First-principles data

Formula & Symmetry & Case & Functional & Remark & Result & observed \\
\hline
Ba2TiRuO6 & P4/mmm & - & PBE & doubtful & maximum local spin moment 0.472 μB & - \\
La2Mn2O3Se2 & I4/mmm & -2% uniaxial strain along [100] & PBEsol & - & cell volume per atom 17.0 Å³ per atom & - \\
Y3Si6N11 & P4bm & +3% biaxial strain in the (001) plane & GFN1-xTB (tight binding) & doubtful & reciprocal of the direction-averaged inverse hole effective mass 4.251 m₀ & - \\
AgRb4Cl5 & Immm, No. 71 & - & PBE & - & formation energy from the elements -1.63 eV/atom & - \\
ZnCd2MgTe4 & Cm, No. 8 & -1% (001) biaxial strain & PBE & - & calculated bandgap energy 1.00 eV & - \\
SiGe & Cm & - & r2SCAN & - & calculated bandgap energy 0.71 eV & Si0.5Ge0.5 (alloy, amorphous): optical gap 1.45 eV (film, hydrogenated a-Si,Ge:H, about 50 at.% Ge, glow discharge, Tauc plot) \\
Ga2Ag2SSe3 & P3m1, No. 156 & - & HSEsol & - & calculated bandgap energy 0.00 eV & - \\
Al2BaB2O7 & R32, No. 155 & - & HSE06@PBE & - & calculated smallest valence-to-conduction band gap at the same k-point 6.487 eV & optical gap 6.19 eV \\